DFT results

Co2AlGe2 (P4/nmm, #129); r²SCAN+rVV10; largest atom-resolved magnetic moment: 0.80 μ_B; μ_0M_s: 0.00 T; absolute DOS spin polarization at EF: 0.00 %; E(lowest non-FM order) − E(FM): -4 meV per magnetic atom
Li2Ni19Si6O32 (C2/m, #12); r2SCAN meta-GGA (remark: the magnetic order is undecided); largest atom-resolved magnetic moment: 1.67 μ_B; μ_0M_s: 0.13 T; E(lowest non-FM order) − E(FM): -84 meV per magnetic atom
GaCrF6 (P312); r²SCAN+U (remark: the magnetic order is undecided); largest atom-resolved magnetic moment: 2.42 μ_B; μ_0M_s: 0.40 T; E(lowest non-FM order) − E(FM): 0.1 meV per magnetic atom
TiNb2Sn (P42/mmc, #131); r2SCAN meta-GGA; largest atom-resolved magnetic moment: 0.72 μ_B; μ_0M_s: 0.20 T; absolute DOS spin polarization at EF: 12 %; E(lowest non-FM order) − E(FM): 8 meV per magnetic atom
GeTc2O6 (P-31m); r2SCAN meta-GGA; largest atom-resolved magnetic moment: 1.06 μ_B; μ_0M_s: 0.00 T; E(lowest non-FM order) − E(FM): -57 meV per magnetic atom
TiSiSe3 (C2/m, #12); r²SCAN+rVV10; largest atom-resolved magnetic moment: 0.74 μ_B; μ_0M_s: 0.00 T; E(lowest non-FM order) − E(FM): -29.8 meV per magnetic atom
Ca2FeOsO6 (Pna21, #33); r²SCAN+U; largest atom-resolved magnetic moment: 3.87 μ_B; μ_0M_s: 0.00 T; E(lowest non-FM order) − E(FM): -201 meV per magnetic atom
Sc3C4 (P4/mcc); r2SCAN meta-GGA (remark: the magnetic order is undecided); largest atom-resolved magnetic moment: 0.06 μ_B; μ_0M_s: 0.02 T; absolute DOS spin polarization at EF: 12 %
Ta2V4O9 (P-3c1, #165); r²SCANh; largest atom-resolved magnetic moment: 2.15 μ_B; μ_0M_s: 0.00 T; E(lowest non-FM order) − E(FM): -204 meV per magnetic atom
Li2VO3 (C2/m); r²SCAN+U; largest atom-resolved magnetic moment: 0.71 μ_B; μ_0M_s: 0.00 T; E(lowest non-FM order) − E(FM): -11 meV per magnetic atom
CrRhF6 (R-3, #148); r²SCAN+U; largest atom-resolved magnetic moment: 2.41 μ_B; μ_0M_s: 0.38 T; E(lowest non-FM order) − E(FM): 2 meV per magnetic atom
YCoC (P42/mmc); r2SCAN meta-GGA; largest atom-resolved magnetic moment: 1.38 μ_B; μ_0M_s: 0.00 T; absolute DOS spin polarization at EF: 0.00 %; E(lowest non-FM order) − E(FM): -67 meV per magnetic atom
MnFeCo2 (Fm-3m); r2SCAN meta-GGA; largest atom-resolved magnetic moment: 3.15 μ_B; μ_0M_s: 2.31 T; absolute DOS spin polarization at EF: 21 %; E(lowest non-FM order) − E(FM): 260 meV per magnetic atom
V5P3N (P63/mcm, #193); r2SCAN meta-GGA; largest atom-resolved magnetic moment: 0.50 μ_B; μ_0M_s: 0.00 T; absolute DOS spin polarization at EF: 0.00 %; E(lowest non-FM order) − E(FM): -4 meV per magnetic atom
KFe6GeTe2Se6 (Imm2); r2SCAN meta-GGA; largest atom-resolved magnetic moment: 3.09 μ_B; μ_0M_s: 0.00 T; absolute DOS spin polarization at EF: 0.00 %; E(lowest non-FM order) − E(FM): -238 meV per magnetic atom
FeTi6SbO16 (P2, #3); r²SCAN+U (remark: the magnetic order is undecided); largest atom-resolved magnetic moment: 3.95 μ_B; μ_0M_s: 0.23 T; E(lowest non-FM order) − E(FM): 0.0 meV per magnetic atom
Cs5AgNi2Al2O10 (Fmm2, #42); r²SCAN+U (remark: the magnetic order is undecided); largest atom-resolved magnetic moment: 0.86 μ_B; μ_0M_s: 0.05 T; E(lowest non-FM order) − E(FM): -0.1 meV per magnetic atom
Mn2TiGe (Fm-3m, #225); r2SCAN meta-GGA; largest atom-resolved magnetic moment: 3.16 μ_B; μ_0M_s: 1.00 T; absolute DOS spin polarization at EF: 15 %
Ni3B7O13I (R3c); r²SCAN+U; largest atom-resolved magnetic moment: 1.68 μ_B; μ_0M_s: 0.00 T; E(lowest non-FM order) − E(FM): -19 meV per magnetic atom
NiPdRh2O6 (R3, #146); r²SCAN+U; largest atom-resolved magnetic moment: 1.64 μ_B; μ_0M_s: 0.00 T; E(lowest non-FM order) − E(FM): -2 meV per magnetic atom
V2TcFe (Fm-3m, #225); r2SCAN meta-GGA; largest atom-resolved magnetic moment: 2.43 μ_B; μ_0M_s: 0.21 T; absolute DOS spin polarization at EF: 39 %; E(lowest non-FM order) − E(FM): 22 meV per magnetic atom
La3RuN5 (I4/mcm, #140); r²SCAN+rVV10; largest atom-resolved magnetic moment: 0.57 μ_B; μ_0M_s: 0.00 T; absolute DOS spin polarization at EF: 0.00 %; E(lowest non-FM order) − E(FM): -64 meV per magnetic atom
Fe6As4O15 (P-1, #2); r2SCAN meta-GGA; largest atom-resolved magnetic moment: 3.82 μ_B; μ_0M_s: 0.00 T; E(lowest non-FM order) − E(FM): -233 meV per magnetic atom
CuPd3O4 (Pmna, #53); HSE06 hybrid DFT; largest atom-resolved magnetic moment: 0.72 μ_B; μ_0M_s: 0.00 T; E(lowest non-FM order) − E(FM): -16 meV per magnetic atom
Fe3GaGeTe3 (R3m); r2SCAN meta-GGA (remark: the magnetic order is undecided); largest atom-resolved magnetic moment: 2.80 μ_B; μ_0M_s: 0.44 T; absolute DOS spin polarization at EF: 32 %; E(lowest non-FM order) − E(FM): 0.0 meV per magnetic atom
Li2NiSnO4 (P4122, #91); r²SCAN+U; largest atom-resolved magnetic moment: 1.69 μ_B; μ_0M_s: 0.00 T; E(lowest non-FM order) − E(FM): -2 meV per magnetic atom
NiNb2O6 (Pbcn); r²SCAN+U; largest atom-resolved magnetic moment: 1.70 μ_B; μ_0M_s: 0.00 T; E(lowest non-FM order) − E(FM): -5 meV per magnetic atom
TiNb3O8 (P-4m2); r2SCAN meta-GGA; largest atom-resolved magnetic moment: 0.54 μ_B; μ_0M_s: 0.20 T; absolute DOS spin polarization at EF: 82 %; E(lowest non-FM order) − E(FM): 7 meV per magnetic atom
ReB2-type MnB2 (P63/mmc); r2SCAN meta-GGA; largest atom-resolved magnetic moment: 0.60 μ_B; μ_0M_s: 0.00 T; absolute DOS spin polarization at EF: 0.00 %; E(lowest non-FM order) − E(FM): -11 meV per magnetic atom [experiment: MnB2 (AlB2 type, P6/mmm): saturation moment per atom 0.0833 μB (bulk magnetic measurements); MnB2 (P6/mmm): ordered moment 2.6 μB (powder, for Mn, neutron diffraction)]
VO (R-3); r2SCAN meta-GGA; largest atom-resolved magnetic moment: 1.57 μ_B; μ_0M_s: 0.00 T; E(lowest non-FM order) − E(FM): -159 meV per magnetic atom
Ag2Zn2Fe(PO4)3 (C2/c, #15); r²SCAN+U; largest atom-resolved magnetic moment: 4.06 μ_B; μ_0M_s: 0.00 T; E(lowest non-FM order) − E(FM): -9 meV per magnetic atom
MgVO2 (I41/amd, #141); r²SCAN+U; largest atom-resolved magnetic moment: 2.19 μ_B; μ_0M_s: 0.00 T; E(lowest non-FM order) − E(FM): -228 meV per magnetic atom